DFT results

At the rev-vdW-DF2 level, T-phase BiFeO3 (+3% uniaxial strain along [100]) (remark: doubtful) shows a mh* (harmonic average over directions) of 2.379 m₀.
According to PET-OMat-S+D3(BJ) (machine-learned potential), Na2SiN2 (C2/m) has a volume of 15.1 Å3/atom.
At the SOGGA11-X level, ordered Sc0.125Al0.75Ga0.125N (#156) shows a calculated Eg^dir of 6.340 eV and a median optical transition energy of 11.94 eV.
Experimentally, MoO3 (orthorhombic alpha-MoO3, Pnma) has a smallest direct gap of 3.2 eV (nanostructure, diffuse reflectance spectroscopy). According to vdW-DF-C09, MoO3-II (P21/m) has a calculated Eg^dir of 2.437 eV.
According to PET-OMAD-S (machine-learned potential), CuAgZnBr4 (#1) (P1 order with 67% unlike pairs) has a polycrystalline transverse sound velocity of 1.152 km/s and a θD from elastic constants of 129.5 K.
According to PET-OMat-S (machine-learned potential), Ir2CoNiSi2 (#156) has a lowest optical phonon frequency at Γ (imaginary shown as negative) of 61.36 cm^-1.
According to TM, ordered Mn2FeGe0.5Si0.5 (#115) (-2.4% biaxial strain in the (001) plane) (remark: doubtful) has a mean density of states in a window of roughly ±0.2 eV centred on EF of 0.358 states/eV per atom, a spin polarisation of the electronic states near the Fermi level of 73.90 % and a largest on-site spin moment of 2.329 μ_B.
At the rev-vdW-DF2 level, Ti4O4TeS3 (#107) shows an E_onset (α = 10 μm⁻¹) of 1.006 eV, a reflectance at 589 nm of 42.75 %, a refractive index n (λ = 589 nm) of 3.932, an absorption index k at 589 nm of 1.774, a refractive index n (λ = 193 nm) of 1.583 and an absorption index k at 193 nm of 1.345.
At the PET-OMAD-S (machine-learned potential) level, Mg2Cd2TeSe3 (P1) shows a volume of 28.7 Å3/atom.
At the DFT-r2SCAN level, Pb2Sn3HgTe6 (#12) shows a ΔHf of -0.30 eV atom⁻¹.
At the TM level, Ge6S2SeTe3 (#12) (remark: doubtful: it includes the strain energy of another functional's geometry) shows a ΔHf of -0.12 eV atom⁻¹.
According to rev-vdW-DF2, AgS2TaO7 (#63) (+1.6% biaxial strain in the (100) plane, other dimensions held) has a calculated E_gap of 2.34 eV.